Simulation summary

InCuGa2O4 (#187), neutral O interstitial, 32-atom supercell, referenced to the pure elements by MACE-MPA-0 (machine-learned potential) => formation enthalpy -1.5 eV
CuCl (#138) by HSE => calculated band gap 3.7 eV; vs measured: CuCl (F-43m): band gap 3.35 eV (298 K, direct)
Nb2MoCN2 (P-6m2), Ru substituting for Mo, 1 in 4 by GGA-PBE => energy of substitution 2.8 eV
CdZnO2, (11-20) film, about 8 Å thick (on the ordered crystal's own axes), with Mg for the outermost Cd by GGA-PBEsol => nearest-neighbor distance averaged over all atoms 1.962 Å, out-of-plane distance between the outermost atoms 6.895 Å, first-neighbor distance from a substitutional site to the film's host atoms 1.892 Å
BaSrHf2O6 (Fm-3m) by RPBE => mean atomic volume 15 Å^3/atom
Ga2AlAs3 (#1), neutral Ga vacancy (site 4 of 4), periodic cell with 24 atoms by GGA-PBEsol (remark: doubtful) => net magnetic moment of the simulation cell (spin only) 0.163 μ_B, maximum site-projected spin moment 0.029 μ_B
CdZn5S4Se2 (#8) by GGA-PBEsol => D_calc 4.776 g/cm³, nearest-neighbor distance averaged over all atoms 2.355 Å, lattice parameter a 12.97 Å, cell length b 3.886 Å, c-axis lattice parameter 11.06 Å, lattice angle β of the conventional cell 115.2 °
CaAgAs (#189) by GGA-PBEsol => lattice parameter a 7.105 Å, c-axis lattice parameter 4.248 Å, D_calc 5.978 g/cm³, nearest-neighbor distance averaged over all atoms 2.797 Å, average bond length from As to its 9 closest atoms 2.885 Å; vs measured: a = 7.204, c = 4.27 Å (hexagonal P-62m, powder XRD)
ZrTiO4 (P21/m), (010) surface, 3.8 Å film by PBE+U => ionization potential 7.4 eV
MgCd3O4 (#38), (010) facet, film thickness 8.6 Å by r²SCAN => ionization potential 5.4 eV
Ga5P4As (#8), (010) facet, film thickness 5.9 Å by GGA-PBE => electron affinity 4.8 eV
LaSb, (001) slab, ~13 Å thick by HSE (remark: doubtful: this k-mesh is coarse for a metal) => WF 3.9 eV